Volume: theory against experiment

La3MnGaSe7 (P63): calculated: r2SCAN+rVV10 25.59 Å³/atom; r²SCAN 26.12 Å³/atom | measured: 25.68 Å³/atom (293 K, diffraction)
K2CuIn3Se6 (C2/c): calculated: r2SCAN+D3 28.79 Å³/atom; DFT-LDA 27.43 Å³/atom; PBE0 29.9 Å³/atom; GGA-PBE 30.7 Å³/atom; r2SCAN+rVV10 28.81 Å³/atom; r²SCAN 29.45 Å³/atom; HSE 29.99 Å³/atom; GGA-PBEsol 28.84 Å³/atom | measured: 28.88 Å³/atom (293 K, diffraction)
cubic vacancy-ordered double perovskite Rb2SnI6: calculated: revTPSS 44.99 Å³/atom; MACE-MPA-0 (machine-learned potential) 46.26 Å³/atom; PBEsol+D3 41.79 Å³/atom; GGA-PBEsol 41.84 Å³/atom; GGA-PBE 46.53 Å³/atom; DFT-LDA 38.03 Å³/atom; BLYP 52.3 Å³/atom; r²SCAN 44.51 Å³/atom | measured: 43.36 Å³/atom (diffraction)
Rb2Pt3USe6 (Fmmm): calculated: r2SCAN+rVV10 27.19 Å³/atom | measured: 27.03 Å³/atom (100 K, diffraction)
C7H6N4S (P-1): calculated: rVV10 10.58 Å³/atom; PET-OMat-S+D3(BJ) (machine-learned potential) 10.9 Å³/atom; r2SCAN+D3(BJ) 10.65 Å³/atom; DFT-LDA 9.787 Å³/atom; r2SCAN+rVV10 10.49 Å³/atom; r2SCAN+D4 10.75 Å³/atom | measured: 11.13 Å³/atom (100 K, diffraction)
C22H17N (C2): calculated: PET-OMAD-S+D3(BJ) (machine-learned potential) 8.996 Å³/atom; r2SCAN+D3(BJ)-ATM 9.435 Å³/atom; r2SCAN+D3(BJ) 9.325 Å³/atom; rVV10 9.34 Å³/atom; r2SCAN+rVV10 9.28 Å³/atom; HSE06+D3 9.562 Å³/atom | measured: 9.67 Å³/atom (133 K, diffraction)
Ca5Au4 (P21/c): calculated: r²SCAN 26.19 Å³/atom; r2SCAN+rVV10 25.7 Å³/atom; GGA-PBE 26.83 Å³/atom | measured: 26.10 Å³/atom (diffraction)
C2H8Cl2CuN4 (C2/c): calculated: r2SCAN+rVV10 10.95 Å³/atom | measured: 11.66 Å³/atom (298 K, diffraction)